Calculated properties

Tb3CuSnSe7 (P63) by r2SCAN meta-GGA (remark: 4f levels left out) => calculated VBM–CBM gap 1.38 eV
K2ScU3O11 (C2/c, No. 15) by r2SCAN+U => calculated VBM–CBM gap 0.96 eV
C7H9NO3 (P212121, No. 19) by HSE06 hybrid DFT => calculated VBM–CBM gap 4.02 eV
C6H8N4O4 (Cc) by r2SCAN+rVV10 => calculated VBM–CBM gap 2.43 eV
TiNi2Ga5 (I4/mmm, No. 139) by r2SCAN meta-GGA => calculated VBM–CBM gap 0.00 eV
K3AgH4 (Imm2) by r2SCAN meta-GGA => calculated VBM–CBM gap 2.56 eV
Fe(SeO3)F (P21/c, No. 14) by HSE06 hybrid DFT => calculated VBM–CBM gap 3.75 eV
PdSeO3 (palladium(II) selenite) (C2/m, No. 12) by GW (G₀W₀@r2SCAN) => calculated VBM–CBM gap 2.18 eV; vs lab value: PdSeO3 (P21/m): optical gap 2.71 eV (nanostructure, 2 layers, UV-vis absorption)
Sr2MgCu2 (P4/mbm, No. 127) by r2SCAN meta-GGA => calculated VBM–CBM gap 0.00 eV
ZrBe (Cmcm) by r2SCAN meta-GGA => calculated VBM–CBM gap 0.00 eV
LaCo2AlC (Cmcm, No. 63) by HSE06 hybrid DFT => calculated VBM–CBM gap 0.00 eV
CsHfCl14 (P1) by r2SCAN+rVV10 => calculated VBM–CBM gap 0.56 eV
AgSH (silver(I) hydrosulfide) (Aem2, No. 39) by HSE06 hybrid DFT => calculated VBM–CBM gap 2.39 eV
Tl3Bi2NpTe6 (C2/m, No. 12) by HSE06 hybrid DFT => calculated VBM–CBM gap 1.00 eV
Ba3U2P2O5 (I4/mmm, No. 139) by HSE06 hybrid DFT => calculated VBM–CBM gap 1.54 eV
V2SiO5 (Fddd, No. 70) by HSE06 hybrid DFT => calculated VBM–CBM gap 3.00 eV
NaCu3ZrTe4 (P-43m) by HSE06 hybrid DFT => calculated VBM–CBM gap 2.35 eV
Sr2Cu2ZnO2S2 (I4/mmm) by HSE06 hybrid DFT => calculated VBM–CBM gap 2.29 eV; vs lab value: band gap 2.7 eV
TlVAsO6 (C2, No. 5) by HSE06 hybrid DFT => calculated VBM–CBM gap 1.68 eV
K2NaInBr6 (P21/c, No. 14) by HSE06 hybrid DFT => calculated VBM–CBM gap 3.83 eV
C15H11NO2S (P-1, No. 2) by HSE06 hybrid DFT => calculated VBM–CBM gap 3.38 eV
LaGdO2 (R-3m, No. 166) by HSE06 hybrid DFT => calculated VBM–CBM gap 0.00 eV
CsRb2TcBr8 (P2/m) by HSE06 hybrid DFT => calculated VBM–CBM gap 0.00 eV
Rb2NaPu3O12 (R-3m, No. 166) by HSE06 hybrid DFT => calculated VBM–CBM gap 2.48 eV